Simulation summary

According to GGA-PBEsol, AlInN<sub>2</sub> (P3m1) (+1% uniaxial strain along [0001], other dimensions held) (remark: doubtful) has a one-third of the trace of the high-frequency dielectric tensor of 6.551.
When O3SrTi (Pm-3m) at ambient pressure is measured, the refractive index is 2.4254 (at 560 nm, 293 K). When O3SrTi (cubic perovskite, Pm-3m) at ambient pressure is measured, the electronic permittivity is 5.1 (single crystal, ellipsometry). When O3SrTi (phase not stated) at ambient pressure is measured, the size of the birefringence is 0.0024 (single crystal, fully 18O-substituted, approximate low-temperature maximum, under 1.40 kV/cm along [110], rotating analyzer). At the GGA-PBE level, O<sub>3</sub>SrTi (P4mm) (at 20 GPa) shows a one-third of the trace of the high-frequency dielectric tensor of 6.051, a directionally averaged long-wavelength refractive index of 2.460 and a birefringence Δn (n<sub>e</sub> − n<sub>o</sub>) of 0.000.
According to GGA-PBEsol, Al<sub>4</sub>AsSb<sub>3</sub> (I-42m) (+2.4% biaxial strain in the (001) plane) (remark: doubtful) has a one-third of the trace of the high-frequency dielectric tensor of 11.93 and a directionally averaged long-wavelength refractive index of 3.454.
Measurements on unstrained SeZn (phase not stated) find an electronic permittivity of 5.9 (optical dielectric constant). According to GGA-PBEsol, SeZn (F-43m) (on the lattice of ZnS) has a one-third of the trace of the high-frequency dielectric tensor of 7.168.
Measurements on unstrained AsB (F-43m) find a refractive index of 3.04 (at 908 nm, Fabry-Perot interference). According to LDA, AsB (F-43m) (on the lattice of BP) has a one-third of the trace of the high-frequency dielectric tensor of 9.198, a directionally averaged long-wavelength refractive index of 3.033 and a birefringence Δn (n<sub>e</sub> − n<sub>o</sub>) of 0.000.
Measurements on AlP (F-43m) find an electronic permittivity of 7.5 (sphalerite, derived from refractive index measurements) and a refractive index of 3 (zincblende, 300 K). According to r²SCAN, zinc-blende AlP (F-43m) has a one-third of the trace of the high-frequency dielectric tensor of 7.325, a directionally averaged long-wavelength refractive index of 2.706 and a birefringence Δn (n<sub>e</sub> − n<sub>o</sub>) of 0.000.
At the GGA-PBEsol level, 3R-CuO<sub>2</sub>Rh (-1.5% biaxial strain in the (0001) plane) (remark: doubtful) shows a one-third of the trace of the high-frequency dielectric tensor of 12.41 and a directionally averaged long-wavelength refractive index of 3.523.
Experimentally, O3Sb2 (valentinite) has a refractive index of 2.35 (biaxial crystal). At the r2SCAN+D4 level, O<sub>3</sub>Sb<sub>2</sub> (P-3m1) (remark: doubtful) shows a one-third of the trace of the high-frequency dielectric tensor of 9.964 and a directionally averaged long-wavelength refractive index of 3.157.
As measured, BrLi (Fm-3m) has an electronic permittivity of 3.2 (table mostly at 300 K). As measured, BrLi (rocksalt, Fm-3m) has a refractive index of 1.78 (single crystal). At the LDA level, B2 BrLi shows a one-third of the trace of the high-frequency dielectric tensor of 3.861, a directionally averaged long-wavelength refractive index of 1.965 and a birefringence Δn (n<sub>e</sub> − n<sub>o</sub>) of 0.000.
Experiment gives N4Si3 (P63/m) an electronic permittivity of 4. Experiment gives N4Si3 (amorphous, noncrystalline) a refractive index of 1.998 (at 1240 nm). According to r2SCAN+D3(BJ), γ-N<sub>4</sub>Si<sub>3</sub> has a one-third of the trace of the high-frequency dielectric tensor of 4.917, a directionally averaged long-wavelength refractive index of 2.217 and a birefringence Δn (n<sub>e</sub> − n<sub>o</sub>) of 0.000.
According to GGA-PBE, Cl<sub>6</sub>PbZn (R-3) (remark: doubtful) has a one-third of the trace of the high-frequency dielectric tensor of 6.302 and a directionally averaged long-wavelength refractive index of 2.510.
At the GGA-PBEsol level, Bi<sub>2</sub>Br<sub>9</sub>Cs<sub>3</sub> perovskite (+4.5% uniaxial strain along [1-100], other dimensions held) shows a one-third of the trace of the high-frequency dielectric tensor of 3.996 and a directionally averaged long-wavelength refractive index of 1.999.